{"compound": "RhIrMn3Se8", "space_group": "Cm, No. 8", "system": "at a pressure of 1 GPa", "method": "DFT (r2SCAN)", "remark": "not the ground state", "net magnetic moment [μB per atom]": 0.85}
{"compound": "GaAlCu2Co2Ru2", "space_group": "P4mm, No. 99", "method": "DFT (r2SCAN)", "net magnetic moment [μB per atom]": 0.55}
{"compound": "fct PtCo", "system": "under biaxial strain of +3% in the (001) plane", "method": "DFT (PBEsol)", "net magnetic moment [μB per atom]": 1.15, "measured": "unstrained PtCo (P4/mmm): net moment 1.2 μB/atom"}
{"compound": "Al6CoRu4Fe", "space_group": "Amm2, No. 38", "method": "DFT (PBEsol)", "remark": "not the ground state", "net magnetic moment [μB per atom]": 0.18}
{"compound": "Sn2VTiS8", "space_group": "P2/m, No. 10", "method": "BEEF-vdW", "net magnetic moment [μB per atom]": 0.07}
{"compound": "C12H11Cl3CoN6", "space_group": "P-1, No. 2", "system": "at a pressure of 1 GPa", "method": "DFT (LDA)", "net magnetic moment [μB per atom]": 0.09}
{"compound": "Ni2PtCo", "space_group": "I-4m2, No. 119", "method": "hybrid DFT (HSE06)", "net magnetic moment [μB per atom]": 1.06}
{"compound": "MnZrO4", "space_group": "P2_1/c, No. 14", "method": "WC", "net magnetic moment [μB per atom]": 0.00}